First-principles data

## WSnCoO6 [Pbcn]
r²SCAN+U+rVV10 results
volume: 11.2 Å³ per atom

## Bi3Sn2Ag [P4bm]
r²SCAN+rVV10 results
volume: 28.7 Å³ per atom

## GeSeS2 [P2_12_12_1]
r2SCAN meta-GGA results
volume: 26.3 Å³ per atom

## MnTe6O13 [R-3]
r²SCAN+U results
volume: 14.8 Å³ per atom
experimental value: volume = 14.57 Å³/atom (298 K, diffraction)

## Nb4P3N [Pmm2]
r²SCAN+rVV10 results
volume: 14.6 Å³ per atom

## W8Cu10O29 [Fmm2]
HSE06 hybrid DFT results
volume: 13.5 Å³ per atom

## OsFe2Mn2F15 [P2_1/c]
r²SCAN+U results
volume: 13.6 Å³ per atom

## GaNb6Ca [Cmcm]
r2SCAN meta-GGA results
volume: 20.5 Å³ per atom

## RuInNiLaO6 [P2/c]
r²SCAN+U results
volume: 11.8 Å³ per atom

## Sc3AsSe6 [P6_3/mcm]
r²SCAN+rVV10 results
volume: 24.6 Å³ per atom

## Al2MgGeO6 [P2_1/c]
r2SCAN meta-GGA results
volume: 10.1 Å³ per atom

## WTiO5 [P-1]
r²SCAN+rVV10 results
volume: 12.9 Å³ per atom

## SnGa2Fe [P-1]
r2SCAN meta-GGA results
volume: 20.0 Å³ per atom

## PtZnBaTe3 [Pmn2_1]
r2SCAN meta-GGA results
volume: 30.0 Å³ per atom

## MoMgO [P2_1/m]
r2SCAN meta-GGA results
volume: 11.5 Å³ per atom

## ZnRhTa2 [R-3m], non-spin-polarized
r2SCAN meta-GGA results
volume: 15.9 Å³ per atom